Computed values

Task: estimate the PBEsol result for the BiPb (010) surface (No. 11) (17.9 Å film).
Answer: mean distance to the nearest neighbour 3.233 Å, distance between the film's outermost nuclei 15.68 Å and shortest distance between two atoms 3.060 Å

Q: What does PBE give for the Al3PN2 (110) surface (No. 36) (10.1 Å film)?
A: The electron affinity is 3.43 eV.

Q: What does LDA give for BiSb3Se2Te4 (R3m)?
A: The energy of formation is -0.16 eV/atom.

Task: estimate the r²SCAN+rVV10 result for the MgSiN2 (11-20) surface (No. 166) (4.2 Å film) (remark: doubtful: it includes the strain energy of another functional's geometry).
Answer: surface energy 3.09 J/m2

Q: What does PBEsol give for the AlSc3N4 (11-20) surface (No. 166) (4.6 Å film)?
A: The work function is 3.45 eV.

Task: estimate the r²SCAN result for Al6PSb5 (No. 6).
Answer: mean distance from Sb to its 4 nearest neighbours 2.661 Å

Task: estimate the r²SCAN result for a neutral missing Ni atom in Ni3Zr3Sb4 (No. 220) (40-atom cell).
Answer: mean outward shift of the defect site's first shell of neighbours -0.054 Å and largest shift of a host atom 0.076 Å

Measurements on VMgLiO4 (Cmcm) find a static permittivity of 9.1 (microwave dielectric measurement).
Q: What does PBE give for VMgLiO4 (No. 63)?
A: The static permittivity is 9.5.